Calculated properties

At the r²SCAN level, a randomly mixed alloy of Gd0.375Y0.625AlO3 [Pnma] shows a V/N of 10.2 Å³/atom.

At the r2SCAN+rVV10 level, AgCuSnTe3 (silver copper tin telluride) [P21/m] shows a V/N of 26.0 Å³/atom.

At the r2SCAN+rVV10 level, intermetallic SrCaNi3 [P3m1] shows a V/N of 23.3 Å³/atom.

At the r²SCAN level, a randomly mixed alloy of ScAgAu3 [I4/m] shows a V/N of 17.7 Å³/atom.

At the r2SCAN+U level, Ca2MnWO6 [P21/c] shows a V/N of 12.0 Å³/atom.

At the r²SCAN level, a randomly mixed alloy of (Ga0.625Y0.375)2O3 [C2/m] (remark: The cell didn't keep the structure that is given, since its atoms moved up to 1.2 Å from their sites, so its values are those of a distorted form) shows a V/N of 12.3 Å³/atom.

According to r2SCAN+rVV10, Eu2O(OH)2 [P-3m1] has a V/N of 13.4 Å³/atom.

According to r2SCAN+U, quadruple perovskite SrCu3Fe4O12 [Im-3] has a V/N of 10.1 Å³/atom.

At the r2SCAN+U level, MgNiO2 (magnesium nickel oxide) [I41/amd] shows a V/N of 9.2 Å³/atom.

According to r2SCAN+rVV10, Pa2CCl2 [R-3m] has a V/N of 21.4 Å³/atom.

According to r2SCAN+rVV10, TiSe2 (titanium(IV) selenide) [P63mc] has a V/N of 22.4 Å³/atom. In the lab, TiSe2 (P-3m1) shows a volume of 21.60 Å³/atom (diffraction).

According to r2SCAN+rVV10, Ba6PtAs2 (barium platinum arsenide) [C2/m] has a V/N of 49.8 Å³/atom.

According to r²SCAN, Ruddlesden-Popper Ca3Ti2O7 has a V/N of 11.9 Å³/atom.

According to r2SCAN+rVV10, VSe5 (vanadium selenide) [Cmcm] has a V/N of 23.9 Å³/atom.

At the r²SCAN level, Pd5AuSi [P4/mmm] shows a V/N of 15.4 Å³/atom.

According to r²SCAN, 4H-BaRuO3 [P63/mmc] has a V/N of 13.7 Å³/atom. Experiment gives BaRuO3 (R-3m) a volume of 13.78 Å³/atom (diffraction).